Computed values

Calculations on LaNi4As2 (P42/mnm, no. 136) with DFT-r2SCAN yield a bulk modulus K of 142 GPa. With DFT-PBEsol, we obtain for YNi2Ga5 (Immm, no. 71) a heat of formation of -0.52 eV atom⁻¹. With DFT-r2SCAN, we obtain for ordered ScSe0.25S0.75 (Cmmm, no. 65) a mean atomic volume of 18.4 A^3/atom. Calculations on BeGeAs2 (I-42d) with DFT-r2SCAN yield a r2SCAN-BTE κl ∥ a at 300 K of 46.46 W m-1 K-1, a lattice thermal conductivity along the b axis at 300 K (BTE, r2SCAN) of 46.46 W m-1 K-1, a lattice thermal conductivity along the c axis at 300 K (BTE, r2SCAN) of 45.25 W m-1 K-1, a mean free path above which phonons carry half of the heat at 300 K (Boltzmann transport, r²SCAN) of 328.6 nm, an average LTC at 300 K excluding isotope scattering, from r2SCAN Boltzmann transport calculations of 48.78 W m-1 K-1 and a r2SCAN BTE 4ph share of heat-carrying phonon scattering at T = 300 K of 6.0 %. With r2SCAN, for the best-conducting or the mean polarisation, we obtain for Y6CoBi2 (P-62m) (remark: above a zero of ε1 at 0.43 eV that is too damped to count) a lowest plasmon energy for the electric field along the most conductive direction or averaged over directions of 13.39 eV. Calculations on CoNiSi4 (R-3m) with DFT-r2SCAN yield a mean atomic volume of 12.7 A^3/atom. With DFT-HSE06, we obtain for ordered BeSiSb1.5P0.5 (C2, no. 5) a calculated electronic band gap of 1.08 eV. Calculations on a (201) slab of Pr2Pt2In (P4/mbm, no. 127) with DFT-r2SCAN yield a surface energy σ of 0.97 J/m^2. With DFT-r2SCAN, we obtain for the (10-12) surface of CaHf2P3 (P-3m1) a vacuum work function of 3.65 eV. Calculations on a (211) slab of Cu2HfIn (Fm-3m, no. 225) with DFT-r2SCAN yield a surface energy σ of 1.67 J/m^2. Calculations on La4Sb3S (P2/c, no. 13) with G0W0@r2SCAN yield a hot-electron lifetime at 2 eV (G0W0) of 9.1 fs, an electron inelastic mean free path λ at 2 eV in the G0W0 approximation of 0.3 nm, an electron inelastic mean free path λ at 5 eV in the G0W0 approximation of 0.5 nm, a G0W0 quasiparticle lifetime of holes 2 eV below the Fermi level of 8.8 fs and an inelastic scattering length of holes at 2 eV in the G0W0 approximation of 1.67 nm. With DFT-r2SCAN, we obtain for Y8CN3 (R-3m, no. 166) a middle principal plasma frequency normalised by the highest of 1, an α_sol (flat surface) of 56 %, a LSPR quality factor −ε′/ε″ (λ = 1550 nm) of 0.01, a R(1550 nm) of 51 % and a reflectance difference between polarizations at 1550 nm of 25 points. Calculations on TiGeO4 (I41md, no. 109) (temperature: 300, grain: 20, mass of: Ge, mass: 47.9) with Boltzmann equation in r2SCAN, with Ge's mass set to 47.9 yield a wave-like tunneling fraction of the lattice thermal conductivity at 300 K from the Boltzmann transport equation in r2SCAN with the mass of one element altered of 13.39 %, a 4-phonon to total scattering rate ratio τ_4ph⁻¹/τ_tot⁻¹ for heat-carrying modes with one element's mass rescaled (phonon BTE, r2SCAN, 300 K) of 11.7 %, a phonon mean free path at 50% cumulative lattice thermal conductivity at 300 K (BTE, r2SCAN, one element's mass changed) of 8.3 nm, a κph,a (300 K, r2SCAN BTE, modified mass for one atomic species) of 8.19 W m-1 K-1, a b-axis lattice thermal conductivity at 300 K (BTE, r2SCAN) with the atomic mass of one element changed of 8.19 W m-1 K-1 and a phonon thermal conductivity in the c direction at 300 K from the BTE with r2SCAN force constants and one element assigned a different mass of 7.67 W m-1 K-1. Calculations on BaLa2ZnO5 (I4/mcm, no. 140) with DFT-HSE06 yield a net magnetic moment μ of 0.00 μB/atom. With DFT-r2SCAN, we obtain for Ce3HfSb5 (P63/mcm) (remark: the magnetic order is undecided) a highest magnetic moment on any atom of 1.01 μ_B, a magnetization of 0.05 T, an absolute spin polarisation at the Fermi level of 11 % and a min(E_non-FM) − EFM of -1 meV per magnetic atom. With DFT-PBEsol, we obtain for Sc3As2S (Immm, no. 71) an elastic shear modulus of 65 GPa and a Young modulus of 159 GPa. Calculations on AgAuCd2 (Fm-3m, no. 225) with DFT-r2SCAN yield a mean atomic volume of 18.7 A^3/atom. In experiments on AgAuCd2 (Fm-3m), the volume is 18.35 Å³/atom (diffraction). With DFT-HSE06, we obtain for TmCuMo2O8 (C2/c, no. 15) (remark: 4f levels left out) a calculated minimum vertical gap between the valence and conduction bands of 1.42 eV. With TASK, we obtain for Ba2Sn3O8 (C2/m, no. 12) a calculated smallest vertical gap minus fundamental gap at the TASK level of 0.53 eV. Calculations on Ca5Ta4O15 (P-3c1, no. 165) with r2SCANh yield a calculated minimum vertical gap between the valence and conduction bands of 4.75 eV, a calculated Eg^SOC of 4.63 eV, a D_calc of 6.42 g/cm3 and an energy relative to competing phases of 60 meV per atom. With DFT-r2SCAN, we obtain for a (12-32) slab of Ca3MoO6 (R-3, no. 148) a surface energy σ of 1.04 J/m^2. Calculations on Ca2BiVO6 (Cmc21, no. 36) with DFT-r2SCAN yield a mean atomic volume of 14.7 A^3/atom. With r2SCAN+rVV10, we obtain for In2Ga3As3S3 (Pmm2, no. 25) a D_calc of 4.69 g/cm3, an energy relative to competing phases of 35 meV per atom and a cohesive energy (E_coh) of 3.54 eV atom⁻¹. With r2SCAN+rVV10, we obtain for Ta2Ni3S8 (Pbam) an elastic shear modulus of 34 GPa and a Young modulus of 80 GPa. With DFT-r2SCAN, we obtain for Sc8As4S3 (R-3m, no. 166) an elastic shear modulus of 58 GPa and a Young modulus of 143 GPa. With DFT-PBEsol, we obtain for NaCl-type BaTe a D_calc of 5.26 g/cm3 and an energy relative to competing phases of -260 meV per atom. As measured, it has a density of 5.13 g/cm³ (298 K). With DFT-r2SCAN, we obtain for ScTi2O5 (C2/c, no. 15) a volume-normalized absorption cross-section of a small spherical particle in water, averaged over λ = 400–700 nm of 2.1 μm² per μm³. With r2SCAN+DMFT at 600 K with a fixed double counting, paramagnetic, with an assumed rate for phonons, we obtain for CaEr2Fe4Ge4 (Immm, no. 71) a ρ_DMFT(600 K) of 210 micro-ohm cm. Calculations on beta-InSe (P63/mmc, no. 194) (temperature: 300) with Boltzmann equation in PET-MAD, on a structure that the potential relaxed and DFT didn't yield a relative coherence contribution to the lattice thermal conductivity at 300 K (BTE, machine-learned potential) of 0.00 %, a Γ_4ph/Γ_total of heat-carrying modes (300 K, BTE, ML potential) of 13.0 %, a Λ at κ_cum/κL = 0.5 (MLP-based phonon BTE, 300 K) of 96.3 nm, an a-axis lattice thermal conductivity at 300 K (BTE, machine-learned potential) of 13.52 W m-1 K-1, a MLIP-BTE κl ∥ b at 300 K of 13.52 W m-1 K-1 and a c-axis κ_lat at 300 K from Boltzmann transport with a machine-learned force field of 1.13 W m-1 K-1. In the lab, InSe (γ, R3m) shows a thermal conductivity of 10.42 W/(m K) (in the basal plane) and a thermal conductivity of 1.74 W/(m K) (along c). With DFT-r2SCAN, we obtain for Sr2La2MgTi3O12 (P1, no. 1) a mean atomic volume of 12.1 A^3/atom. Calculations on NiHfF6 (R-3) with r2SCAN+U, at 300 K with vibrations yield a finite-temperature volume V at 300 K (r²SCAN+U, vibrations included) of 14.72 A^3/atom. Calculations on KGeON (Pca21) with DFT-r2SCAN yield a lattice thermal conductivity along the most conductive direction at 300 K (BTE, r2SCAN) of 6.05 W m-1 K-1.